{"compound": "CsCl-type calcia", "method": "r2SCAN", "mean atomic volume [A^3/atom]": 12, "experiment": "CaO (Fm-3m): volume 13.94 Å³/atom (298 K, diffraction)"}
{"compound": "Cd3PtAu2", "space_group": "P4/mmm", "method": "r2SCAN", "remark": "without LO-TO splitting", "top zone-centre optical mode [cm-1]": 152}
{"compound": "alpha-CO", "space_group": "P213", "system": "at 2 GPa", "method": "PET-OMAD-S+D3(BJ) (machine-learned potential)", "mean atomic volume [A^3/atom]": 16}
{"compound": "C3H7PO2", "space_group": "P-1", "method": "MACE-MPA-0 (machine-learned potential)", "remark": "doubtful: it includes the strain energy of another functional's geometry", "E_f [eV/atom]": -0.5}
{"compound": "Ni5GaAs", "space_group": "P4/mmm", "method": "LDA", "remark": "doubtful: it includes the strain energy of another functional's geometry", "E_f [eV/atom]": -0.3}
{"compound": "Mo4Co3Cu3", "space_group": "P3m1", "method": "MACE-MPA-0 (machine-learned potential)", "mean atomic volume [A^3/atom]": 13}
{"compound": "plutonium antimonide", "space_group": "P6_3/mmc", "method": "PBEsol", "bulk modulus [GPa]": 58, "experiment": "PuSb (Fm-3m): bulk modulus 68 GPa"}
{"compound": "B1 yttrium mononitride", "system": "-1% biaxial strain in the (111) plane", "method": "revTPSS", "E_strained − E_unstrained [meV per atom]": 3.680, "avg. in-plane stress (+ = tension) [GPa]": -3.836}
{"compound": "VRhCoPt", "space_group": "Pmmm", "method": "LDA", "net magnetic moment μ [μ_B/atom]": 0.0}
{"compound": "Co5Pt2", "space_group": "C2/m", "method": "EAM (force field)", "remark": "without LO-TO splitting", "top zone-centre optical mode [cm-1]": 261}
{"compound": "MnCr3Pt12", "space_group": "Im-3m", "method": "LDA", "density of states within about 0.4 eV of the Fermi energy [states/eV per atom]": 1.109, "spin polarisation of the electronic states near the Fermi level [%]": 57.08, "maximum local spin moment [μB]": 3.644}
{"compound": "C10H8Cl2CuI2N2", "space_group": "P-1", "method": "PBEsol+SOC", "maximum local spin moment [μB]": 0.499, "largest orbital moment magnitude on any atom [μB]": 0.030}
{"compound": "NiAg8", "space_group": "I4/mmm", "system": "+4.5% shear strain between [001] and [100]", "method": "EAM (force field)", "E_strained − E_unstrained [meV per atom]": 5.551, "shearing stress (τ) [GPa]": 2.379}
{"compound": "WMo3S2Se6", "space_group": "P-6m2", "method": "r²SCAN+D3(BJ)", "E_f [eV/atom]": -0.8}
{"compound": "Zr2FeSi3", "space_group": "P6_3/mmc", "method": "MACE-MPA-0 (machine-learned potential)", "remark": "without LO-TO splitting", "top zone-centre optical mode [cm-1]": 337}
{"compound": "Ge6Se5Te", "space_group": "C2/m", "system": "at 2 GPa", "method": "PET-OMat-S (machine-learned potential)", "mean atomic volume [A^3/atom]": 23}
{"compound": "HfZr2S6", "space_group": "C2/m", "method": "vdW-DF-cx", "remark": "doubtful: it includes the strain energy of another functional's geometry", "E_f [eV/atom]": -1.9}
{"compound": "Nb3CrAl2Si2", "space_group": "P3m1", "method": "PBEsol", "E_f [eV/atom]": 0.0}
{"compound": "Sr2Cu2CdGe3", "space_group": "Amm2", "method": "r2SCAN", "density of states within about 0.2 eV of the Fermi energy [states/eV per atom]": 0.458}
{"compound": "CsNiO2", "space_group": "Cmcm", "system": "no spin", "method": "r2SCAN", "a-axis lattice constant [Å]": 5.332, "b [Å]": 12.12, "unit-cell parameter c [Å]": 5.385, "theoretical density [g/cm3]": 4.267, "nearest-neighbor distance averaged over all atoms [Å]": 2.099}
{"compound": "YAgCd", "space_group": "C2/m", "method": "r2SCAN", "remark": "doubtful: it relaxed to a cell whose proportions differ from the given one's by over 8%", "density of states within about 0.2 eV of the Fermi energy [states/eV per atom]": 0.583, "shear modulus (VRH average) [GPa]": 16.54, "Young's modulus (Voigt–Reuss–Hill average) [GPa]": 45.90, "Poisson's ratio ν_H in the Hill approximation": 0.388, "polycrystalline longitudinal sound velocity [km s⁻¹]": 3.483, "shear sound speed (polycrystalline) [km s⁻¹]": 1.492}
{"compound": "Zr4Ti2MoBi", "space_group": "Amm2", "method": "MACE-MPA-0 (machine-learned potential)", "remark": "without LO-TO splitting", "top zone-centre optical mode [cm-1]": 191}
{"compound": "Ga5P2AsSb2", "space_group": "I-4m2", "method": "PET-OMAD-S+D3(BJ) (machine-learned potential)", "mean atomic volume [A^3/atom]": 23}
{"compound": "Zr2NbRh2", "space_group": "Immm", "method": "HSE06", "θ_D from the mean sound velocity [K]": 280.8}
{"compound": "AgHgSI", "space_group": "Pmma", "system": "+1.6% biaxial strain in the (001) plane", "method": "WC", "remark": "doubtful", "directional harmonic mean hole mass ⟨1/m_h*⟩⁻¹ [m0]": 1.256}
{"compound": "zinc germanium dinitride", "space_group": "R-3m", "method": "r2SCAN", "theoretical density [g/cm3]": 5.139, "a-axis lattice constant [Å]": 3.371}
{"compound": "As4Se5", "space_group": "P2_1/m", "method": "optPBE-vdW", "mean atomic volume [A^3/atom]": 29}
{"compound": "Ti6RhCu", "space_group": "I4/mmm", "method": "r2SCAN", "density of states within about 0.4 eV of the Fermi energy [states/eV per atom]": 0.985}
{"compound": "PbMoF6", "space_group": "P312", "system": "+3% uniaxial strain along [0001]", "method": "LAK", "net magnetic moment μ [μ_B/atom]": 0.2}
{"compound": "CoRh2Te2Se2", "space_group": "Imma", "method": "PET-OMAD-S (machine-learned potential)", "frequency of the lowest Γ-point optical mode (negative values denote imaginary frequencies) [cm-1]": 62.62}
{"compound": "Hf2Ir2Co2GaAl", "space_group": "P-4m2", "method": "PBEsol", "net magnetic moment μ [μ_B/atom]": 0.2}
{"compound": "K2Li4UO6", "space_group": "P-3m1", "method": "r2SCAN", "calculated E_g^dir [eV]": 2.498}